orthorhombic GeS | r2SCAN+rVV10 | largest eigenvalue of κ_lat (r2SCAN, phonon BTE, T = 300 K): 11.04 W/mK
Ba6V4SeS15 (Cc) | r²SCAN | largest eigenvalue of κ_lat (r2SCAN, phonon BTE, T = 300 K): 0.33 W/mK
BaNiO3 (P63cm), temperature: 300 | r²SCAN | largest eigenvalue of κ_lat (r2SCAN, phonon BTE, T = 300 K): 38.74 W/mK | κ_L (avg., isotopically pure, 300 K, r2SCAN-BTE): 15.61 W/mK | 4ph scattering rate Γ_4ph normalised by the total rate for heat-carrying modes at room temperature (BTE with r2SCAN force constants): 11.6 % | phonon mean free path at 50% cumulative lattice thermal conductivity at room temperature (BTE, r2SCAN): 21.9 nm | lattice thermal conductivity along the a axis at room temperature from the Boltzmann transport equation with r2SCAN: 2.64 W/mK | κ_ph(300 K) parallel to b from the Peierls–Boltzmann equation at the r²SCAN level: 2.64 W/mK
TaNb2B3O12 (I41/amd), temperature: 300 | r²SCAN | largest eigenvalue of κ_lat (r2SCAN, phonon BTE, T = 300 K): 35.43 W/mK | κ_L (avg., isotopically pure, 300 K, r2SCAN-BTE): 32.25 W/mK | 4ph scattering rate Γ_4ph normalised by the total rate for heat-carrying modes at room temperature (BTE with r2SCAN force constants): 2.2 % | phonon mean free path at 50% cumulative lattice thermal conductivity at room temperature (BTE, r2SCAN): 184.3 nm | lattice thermal conductivity along the a axis at room temperature from the Boltzmann transport equation with r2SCAN: 30.50 W/mK | κ_ph(300 K) parallel to b from the Peierls–Boltzmann equation at the r²SCAN level: 30.50 W/mK
In2TeO6 (P312) | r²SCAN | largest eigenvalue of κ_lat (r2SCAN, phonon BTE, T = 300 K): 11.22 W/mK
YGe2Si6O (R-3m), temperature: 300 | r²SCAN | largest eigenvalue of κ_lat (r2SCAN, phonon BTE, T = 300 K): 31.04 W/mK | κ_L (avg., isotopically pure, 300 K, r2SCAN-BTE): 25.22 W/mK | 4ph scattering rate Γ_4ph normalised by the total rate for heat-carrying modes at room temperature (BTE with r2SCAN force constants): 5.9 % | phonon mean free path at 50% cumulative lattice thermal conductivity at room temperature (BTE, r2SCAN): 57.6 nm | lattice thermal conductivity along the a axis at room temperature from the Boltzmann transport equation with r2SCAN: 31.04 W/mK | κ_ph(300 K) parallel to b from the Peierls–Boltzmann equation at the r²SCAN level: 31.04 W/mK
Ag2SiO3 (P212121), temperature: 300 | r²SCAN | largest eigenvalue of κ_lat (r2SCAN, phonon BTE, T = 300 K): 2.02 W/mK | κ_L (avg., isotopically pure, 300 K, r2SCAN-BTE): 1.51 W/mK | 4ph scattering rate Γ_4ph normalised by the total rate for heat-carrying modes at room temperature (BTE with r2SCAN force constants): 12.9 % | phonon mean free path at 50% cumulative lattice thermal conductivity at room temperature (BTE, r2SCAN): 6.9 nm | lattice thermal conductivity along the a axis at room temperature from the Boltzmann transport equation with r2SCAN: 2.02 W/mK | κ_ph(300 K) parallel to b from the Peierls–Boltzmann equation at the r²SCAN level: 1.09 W/mK
beta-RuP4 (P-1), temperature: 300 | r²SCAN | largest eigenvalue of κ_lat (r2SCAN, phonon BTE, T = 300 K): 28.56 W/mK | κ_L (avg., isotopically pure, 300 K, r2SCAN-BTE): 28.66 W/mK | 4ph scattering rate Γ_4ph normalised by the total rate for heat-carrying modes at room temperature (BTE with r2SCAN force constants): 1.7 % | phonon mean free path at 50% cumulative lattice thermal conductivity at room temperature (BTE, r2SCAN): 130.4 nm | lattice thermal conductivity along the a axis at room temperature from the Boltzmann transport equation with r2SCAN: 28.44 W/mK | κ_ph(300 K) parallel to b from the Peierls–Boltzmann equation at the r²SCAN level: 27.66 W/mK
SbSiTe3 (R-3), temperature: 300 | r2SCAN+rVV10 | largest eigenvalue of κ_lat (r2SCAN, phonon BTE, T = 300 K): 2.70 W/mK | κ_L (avg., isotopically pure, 300 K, r2SCAN-BTE): 2.07 W/mK | 4ph scattering rate Γ_4ph normalised by the total rate for heat-carrying modes at room temperature (BTE with r2SCAN force constants): 7.4 % | phonon mean free path at 50% cumulative lattice thermal conductivity at room temperature (BTE, r2SCAN): 32.7 nm | lattice thermal conductivity along the a axis at room temperature from the Boltzmann transport equation with r2SCAN: 2.70 W/mK | κ_ph(300 K) parallel to b from the Peierls–Boltzmann equation at the r²SCAN level: 2.70 W/mK; vs measured: thermal conductivity 1 W/(m K) (polycrystal, 310 K, less the electrons' part)
Cs5RbIn2Bi2As2 (Cm) | r2SCAN+rVV10 | largest eigenvalue of κ_lat (r2SCAN, phonon BTE, T = 300 K): 0.40 W/mK
CdSb2 (P21/c) | r2SCAN+rVV10 | largest eigenvalue of κ_lat (r2SCAN, phonon BTE, T = 300 K): 3.22 W/mK
rutile HfO2 (P42/mnm), temperature: 300, grain: 20 | r²SCAN | largest eigenvalue of κ_lat (r2SCAN, phonon BTE, T = 300 K): 34.42 W/mK | κ_L (avg., isotopically pure, 300 K, r2SCAN-BTE): 26.52 W/mK | 4ph scattering rate Γ_4ph normalised by the total rate for heat-carrying modes at room temperature (BTE with r2SCAN force constants): 5.4 % | phonon mean free path at 50% cumulative lattice thermal conductivity at room temperature (BTE, r2SCAN): 54.1 nm | lattice thermal conductivity along the a axis at room temperature from the Boltzmann transport equation with r2SCAN: 22.34 W/mK | κ_ph(300 K) parallel to b from the Peierls–Boltzmann equation at the r²SCAN level: 22.34 W/mK; vs measured: HfO2 (phase not stated): thermal conductivity 1.73 W/(m K) (ceramic, density 9.0 g/cm3)
IrPTe (Pca21), temperature: 300 | r²SCAN | largest eigenvalue of κ_lat (r2SCAN, phonon BTE, T = 300 K): 34.70 W/mK | κ_L (avg., isotopically pure, 300 K, r2SCAN-BTE): 35.10 W/mK | four-phonon contribution to the total scattering rate of heat-carrying phonons at room temperature (r2SCAN): 5 % | phonon mean free path at 50% cumulative lattice thermal conductivity at room temperature (BTE, r2SCAN): 137.1 nm | lattice thermal conductivity along the a axis at room temperature from the Boltzmann transport equation with r2SCAN: 32.50 W/mK | κ_ph(300 K) parallel to b from the Peierls–Boltzmann equation at the r²SCAN level: 28.51 W/mK
ZrTa2O7 (C2), temperature: 300 | r²SCAN | largest eigenvalue of κ_lat (r2SCAN, phonon BTE, T = 300 K): 10.45 W/mK | κ_L (avg., isotopically pure, 300 K, r2SCAN-BTE): 8.10 W/mK | 4ph scattering rate Γ_4ph normalised by the total rate for heat-carrying modes at room temperature (BTE with r2SCAN force constants): 8.0 % | phonon mean free path at 50% cumulative lattice thermal conductivity at room temperature (BTE, r2SCAN): 17.1 nm | lattice thermal conductivity along the a axis at room temperature from the Boltzmann transport equation with r2SCAN: 10.45 W/mK | κ_ph(300 K) parallel to b from the Peierls–Boltzmann equation at the r²SCAN level: 10.24 W/mK
Au2SbAsTe2 (Cc), temperature: 300 | r2SCAN+rVV10 | largest eigenvalue of κ_lat (r2SCAN, phonon BTE, T = 300 K): 3.56 W/mK | κ_L (avg., isotopically pure, 300 K, r2SCAN-BTE): 2.70 W/mK | 4ph scattering rate Γ_4ph normalised by the total rate for heat-carrying modes at room temperature (BTE with r2SCAN force constants): 8.4 % | phonon mean free path at 50% cumulative lattice thermal conductivity at room temperature (BTE, r2SCAN): 49.3 nm | lattice thermal conductivity along the a axis at room temperature from the Boltzmann transport equation with r2SCAN: 3.25 W/mK | κ_ph(300 K) parallel to b from the Peierls–Boltzmann equation at the r²SCAN level: 1.48 W/mK
HgZnS2 (I-42d), temperature: 300 | r2SCAN+rVV10 | largest eigenvalue of κ_lat (r2SCAN, phonon BTE, T = 300 K): 1.15 W/mK | κ_L (avg., isotopically pure, 300 K, r2SCAN-BTE): 1.10 W/mK | 4ph scattering rate Γ_4ph normalised by the total rate for heat-carrying modes at room temperature (BTE with r2SCAN force constants): 35.5 % | phonon mean free path at 50% cumulative lattice thermal conductivity at room temperature (BTE, r2SCAN): 9.3 nm | lattice thermal conductivity along the a axis at room temperature from the Boltzmann transport equation with r2SCAN: 1.06 W/mK | κ_ph(300 K) parallel to b from the Peierls–Boltzmann equation at the r²SCAN level: 1.06 W/mK